First-principles data

SiSn (space group #51), -0.75% equibiaxial strain in (001)
functional: DFT-PBE
cell parameter a: 4.179 Å
unit-cell edge length b: 4.268 Å
c: 6.160 Å
mass density: 4.437 g/cm^3
mean nearest-neighbor separation: 2.533 Å
shortest bond length from Sn to its first coordination sphere: 2.618 Å

VWN2 (space group P3m1)
functional: DFT-PBEsol
magnetic moment per atom: 0.13 μ_B/atom

Si2AsP, atomically thin sheet, isotropic in-plane strain of +2%
functional: AM05
ionisation energy: 5.41 eV

Y2Mg3As4 (space group #215)
functional: mBJ
conduction-band effective mass: 0.50 m_e

Ga4TeSe3 (space group #156)
functional: r2SCAN+rVV10
volume per atom: 26.0 Å³/atom

Bi2TlRbO4 (space group #5), uniaxial strain ε = +1% along [100]
functional: DFT-PBE
E_strain: 0.176 meV atom⁻¹
uniaxial stress (tension positive): 0.244 GPa

NbScS3 (space group #148)
functional: PET-OMAD-S (machine-learned potential)
min. optical phonon freq. at Γ (imag. as negative): -49.03 cm⁻¹

MnCr2O4 (space group F-43m)
functional: PBEsol+U
maximum atom-resolved spin moment: 4.549 μB

RuSe2 (space group Pnnm), -0.8% uniaxial strain along [010]
functional: DFT-PBEsol
remark: doubtful
mean clamped-ion dielectric constant: 19.48
static refractive index n(0) averaged over directions: 4.413

gallium telluride (GaTe), atomically thin sheet, in the unit cell of GaSe
functional: DFT-PBE
EA: 3.69 eV

GaTiP (space group #189)
functional: DFT-PBE
computed band gap: 0.00 eV

B20 manganese monosilicide
functional: DFT-PBEsol
cell parameter a: 4.483 Å
mass density: 6.119 g/cm^3
mean nearest-neighbor separation: 2.267 Å
shortest bond length from Mn to its first coordination sphere: 2.267 Å
maximum first-shell Mn–neighbour separation r_max: 2.750 Å
expt.: a = 4.548 Å (B20 (FeSi type)), density = 5.9 g/cm³ (given as specific gravity)

Sn2Ta2S6TeSe (space group #156)
functional: rVV10
E_f: -0.62 eV per atom

ReNbSe4 (space group #187)
functional: r2SCAN+rVV10
electronic DOS in a window of about ±0.2 eV centered on the Fermi energy: 0.738 states/eV per atom

AlAgAs2P2 (space group #5)
functional: DFT-PBEsol
computed direct gap Eg,dir: 1.148 eV

GeSi4C5 (space group #119)
functional: vdW-DF-C09
harmonic mean of the directional hole effective masses: 0.470 m_e

Sn2AgCo (space group #31)
functional: MACE-MPA-0 (machine-learned potential)
volume per atom: 20.1 Å³/atom

Ga2NSb (space group P3m1)
functional: RPBE
volume per atom: 20.6 Å³/atom

Sr2GaBiO6 (space group Fm-3m)
functional: DFT-PBEsol
mass density: 6.968 g/cm^3
mean nearest-neighbor separation: 2.149 Å
cell parameter a: 8.063 Å
Bi-site bond length averaged over the 6 nearest neighbours: 2.072 Å

NiCoRuSi6 (space group #156), applied [1-100]–[11-20] shear of +5.4%
functional: DFT-r2SCAN
electronic DOS in a window of about ±0.2 eV centered on the Fermi energy: 0.335 states/eV per atom

Al3Hf3C5 (space group #194), +0.5% equibiaxial strain in (0001)
functional: DFT-PBEsol
perpendicular strain ε⊥ along the (0001) normal: -0.255 %

zirconia (ZrO2) (space group #29), uniaxial strain ε = -1.5% along [010]
functional: revTPSS
computed band gap: 3.93 eV
expt.: unstrained ZrO2 (P21/c): band gap = 5.5 eV

VFe2Al (space group Fm-3m)
functional: DFT-PBE
remark: without LO-TO splitting
highest Γ-point phonon frequency: 375 cm⁻¹

LaOBiTe2 (space group #129)
functional: SevenNet-l3i5+D3(BJ) (machine-learned potential)
E_f: -1.59 eV per atom

MoWSe4 (space group #187), applied [1-100]–[11-20] shear of +3.6%
functional: PBE+D3(BJ)
mean nearest-neighbor separation: 2.519 Å
shortest bond length from Se to its first coordination sphere: 2.515 Å
maximum first-shell Se–neighbour separation r_max: 2.549 Å

hexagonal GST, +2% strain along [1-100], no Poisson relaxation
functional: rev-vdW-DF2
computed direct gap Eg,dir: 0.219 eV
expt.: unstrained Ge2Sb2Te5 (hexagonal, P-3m1): optical gap = 0.5 eV

Cd2SrPAs (space group #99)
functional: DFT-PBEsol
remark: doubtful
harmonic mean of the directional hole effective masses: 0.383 m_e

GeSi7 (space group #25), at 1 GPa
functional: PET-OMat-S (machine-learned potential)
min. optical phonon freq. at Γ (imag. as negative): 111.5 cm⁻¹

MoSi4C5 (space group P3m1), +1.5% uniaxial strain along [0001]
functional: PW91
electronic DOS in a window of about ±0.2 eV centered on the Fermi energy: 0.176 states/eV per atom

TiSnSrBaO6 (space group #47)
functional: WC
computed band gap: 2.32 eV

tin monoxide (SnO), atomically thin sheet, in-plane uniaxial ε = +4%, ⊥ shortest lattice translation
functional: DFT-PBEsol
remark: doubtful
unit-cell edge length b: 3.921 Å

MgCdZn2O4 (space group Cm)
functional: MACE-MPA-0 (machine-learned potential)
remark: without LO-TO splitting
highest Γ-point phonon frequency: 523 cm⁻¹